{"formula": "BiCl₃", "sg": "P3̄", "xc": "HSE06@PBE", "theoretical minimum vertical band gap [eV]": 4.142}
{"formula": "Mg4GeSiO8", "sg": "P3m1", "case": "+3% biaxial strain in the (0001) plane, other dimensions held", "xc": "GGA-PBE", "nearest-neighbor distance averaged over all atoms [Å]": 1.842, "shortest Mg nearest-neighbour distance [Å]": 2.089, "d_max from Mg to its first coordination shell [Å]": 2.380}
{"formula": "Zn₂CdMgSi₂O₈", "sg": "C2", "case": "-0.5% biaxial strain in the (010) plane", "xc": "PBE0@PBE", "theoretical minimum vertical band gap [eV]": 5.249}
{"formula": "VTaSe₅", "sg": "Pm", "xc": "PET-MAD-S 1.6 (machine-learned potential)", "V/N [Å³ per atom]": 31.2}
{"formula": "Cd₄S₂SeTe", "sg": "P4mm", "xc": "LDA", "V/N [Å³ per atom]": 22.2}
{"formula": "CuO", "sg": "P6₃mc", "xc": "GGA-PBE", "density of states N(E) averaged over approximately EF ± 0.2 eV [states/eV per atom]": 1.121, "mean Fermi velocity ⟨vF⟩ [10⁵ m/s]": 2.275}
{"formula": "beta-SiC", "case": "+2.4% uniaxial strain along [001], other dimensions held", "observed": "unstrained SiC (3C (zinc blende), F-43m): highest zone-centre phonon = 797.5 cm⁻¹ (292 K, FTIR reflectance)", "xc": "MACE-MPA-0 (machine-learned potential)", "remark": "without LO-TO splitting", "maximum zone-center phonon frequency (no LO-TO splitting) [cm^-1]": 725}
{"formula": "ordered Cd₀.₅Hg₀.₅Te", "sg": "P3m1", "case": "at 1 GPa", "xc": "Stillinger-Weber (force field)", "V/N [Å³ per atom]": 33.1}
{"formula": "Pt₂HfBa", "sg": "Amm2", "xc": "PET-OMAD-S (machine-learned potential)", "bulk modulus B [GPa]": 67}
{"formula": "Ti₃ZrSi₃Ge", "sg": "Pm", "case": "-3% biaxial strain in the (001) plane", "xc": "PET-OMat-S (machine-learned potential)", "energy difference ΔE with respect to the unstrained lattice [meV per atom]": 22.99, "avg. in-plane stress (+ = tension) [GPa]": -7.785}
{"formula": "GaAlN2", "sg": "R3m", "xc": "PBE0@PBE", "theoretical band gap [eV]": 4.44}
{"formula": "In₆PAs₃Sb₂", "sg": "P3m1", "xc": "PBE+D4", "theoretical band gap [eV]": 0.00}